compound, space group, experimental value, functional, remark, energy of formation [eV per atom]
orthorhombic Cs2CuMnI5Cl, "Fmm2, orthorhombic", -, DFT (r2SCAN), -, -1.23
tetragonal La2Pt3HfGe4, "P-4m2, tetragonal", -, hybrid DFT (HSE06), -, -1.08
cubic MgZrRhZn, "F-43m, cubic", -, r²SCAN-L, doubtful: it includes the strain energy of another functional's geometry, -0.46
orthorhombic LaPt2Ge, "Cmcm, orthorhombic", -, PET-OMat-S (machine-learned potential), -, -1.01
monoclinic Pb3S2Se, "P2_1/m, monoclinic", -, DFT (r2SCAN), -, -0.68
tetragonal FePd2Zn, "P4/mmm, tetragonal", -, SevenNet-l3i5 (machine-learned potential), -, -0.30
monoclinic La6PAs5, "C2/m, monoclinic", -, hybrid DFT (HSE06), doubtful: it includes the strain energy of another functional's geometry, -1.81
trigonal BaIrPtS6, "P312, trigonal", -, DFT (r2SCAN), -, -0.61
monoclinic MoW4Al, "C2/m, monoclinic", -, SevenNet-0 (machine-learned potential), -, -0.08
SrSi2-type barium disilicide, -, "BaSi2 (Pnma): formation enthalpy = -140 kJ/mol (powder, Knudsen effusion vapour pressures)", AM05, doubtful: it includes the strain energy of another functional's geometry, -0.39
Sr2Pt4Si3, I-4m2, -, WC, doubtful: it includes the strain energy of another functional's geometry, -0.87
orthorhombic Hf2ZrCo, "Cmc2_1, orthorhombic", -, DFT (LDA), doubtful: it includes the strain energy of another functional's geometry, -0.24
monoclinic Na4Al2Sc2Te5Se3, "Cm, monoclinic", -, DFT (r2SCAN), -, -1.20
perovskite calcium metaplumbate, -, -, DFT (r2SCAN), -, -1.95
CaCr2B6, Immm, -, hybrid DFT (HSE06), -, -0.20
rhombohedral WPt5, "R32, rhombohedral", -, SG4, doubtful: it includes the strain energy of another functional's geometry, -0.18
orthorhombic UFeSi, "Pnma, orthorhombic", -, SOGGA, doubtful: it includes the strain energy of another functional's geometry, -0.51
tetragonal PbCu2O2, "I4_1/amd, tetragonal", -, hybrid DFT (HSE06), -, -0.64
tetragonal tetratantalum hafnium pentacarbide, "I4/mmm, tetragonal", -, DFT (r2SCAN), -, -0.82
YbHg2, P6/mmm, -, DFT (LDA), doubtful: it includes the strain energy of another functional's geometry, -0.68
rhombohedral Fe8Si7Ge, "R3, rhombohedral", -, MACE-MPA-0 (machine-learned potential), -, -0.45
tetragonal Ba4Mg3Ag, "P4/mmm, tetragonal", -, DFT (PBEsol), -, -0.09
hexagonal Mg2RhAl3, "P6_3/mmc, hexagonal", -, r²SCAN+SOC, -, -0.47
monoclinic Sr8Te3SeH8, "C2/m, monoclinic", -, hybrid DFT (HSE06), -, -1.15
orthorhombic Sr2TiNbB8, "Immm, orthorhombic", -, DFT (PBEsol), -, -0.47
Bi5SbS2Te7, Cm, -, rVV10, -, -0.24
MnFe2Ni4Ga, Amm2, -, DFT (LDA), doubtful: it includes the strain energy of another functional's geometry, -0.04
Mn3Co, Fm-3m, -, hybrid DFT (HSE06), doubtful: it includes the strain energy of another functional's geometry, 0.19
orthorhombic Y5ScRh3Pd3, "Imm2, orthorhombic", -, DFT (PBEsol), -, -0.84
hexagonal nickel(II) selenide, "P6_3/m, hexagonal", NiSe (phase not stated): formation enthalpy = -14.1 kcal/mol (298 K), GAM, doubtful: it includes the strain energy of another functional's geometry, -0.04
cubic IrRhAl2, "Fm-3m, cubic", -, hybrid DFT (HSE06), doubtful: it includes the strain energy of another functional's geometry, -1.27
orthorhombic NbWNi2Ge2, "Pmn2_1, orthorhombic", -, DFT (LDA), doubtful: it includes the strain energy of another functional's geometry, -0.35